Calculated properties

Task: estimate the r2SCAN result for TlBiS2 (space group R-3m) (at 0.5 GPa).
Answer: (V − V0)/V0 -1.063 %

Q: What does revPBE+D3 give for gallium monosulfide (space group P-6m2)?
A: The calculated VBM–CBM gap is 1.47 eV.
Measurements on GaS (beta polytype, hexagonal, P63/mmc) find a band gap of 2.59 eV (77 K).